Na3TeH (Pm-3m): calculated and measured properties

### Lattice constant a
| source | value | notes |
|---|---|---|
| PBEsol | 4.706 Å | calculated |
| r2SCAN | 4.721 Å | calculated |
| experiment | 4.763 Å | cubic antiperovskite, 300 K, synchrotron powder XRD |
| experiment | 4.767 Å | cubic antiperovskite, 300 K, synchrotron powder XRD |